MgGeF6·6H2O (P21/c): theory against experiment

Volume: calculated: r2SCAN+rVV10 9.68 Å³/atom | expt.: 10.17 Å³/atom (diffraction)